DFT results

Within r2SCAN-L, Cu3N (space group Pm-3m) (remark: without LO-TO splitting) is found to have a top optical phonon of 640 cm⁻¹. In the lab, Cu3N (cubic anti-ReO3, Pm-3m) shows a highest zone-centre phonon of 629.1 cm⁻¹ (film, FTIR reflectivity and transmissivity).